{"compound": "Nb", "space_group": "Im-3m, no. 229", "system": "at a pressure of 15 GPa", "method": "DFT (PBEsol)", "lattice constant a [Å]": 3.192, "density [g/cm³]": 9.485, "mean distance to the nearest neighbour [Å]": 2.765, "shortest distance from Nb to its first shell of neighbours [Å]": 2.765, "longest distance from Nb to its first shell of neighbours [Å]": 2.765, "change in volume [%]": -6.970, "lab value": "Nb (Im-3m) at ambient pressure: density = 8.57 g/cm³ (at STP); Nb (body-centred cubic, Im-3m) at ambient pressure: a = 3.3 Å (300 K, X-ray diffraction)"}
{"compound": "MgZn2O3", "space_group": "I-4m2", "method": "DFT (PBEsol)", "electron effective mass [electron masses]": 0.22}
{"compound": "L1₁-ordered CuPt", "method": "MEAM (force field)", "lowest optical phonon at the zone centre (negative if imaginary) [cm⁻¹]": 96.96}
{"compound": "CdO3Sn", "space_group": "R-3, no. 148", "system": "cell parameters taken from CdTiO3", "method": "DFT-LDA", "electron effective mass [electron masses]": 0.23}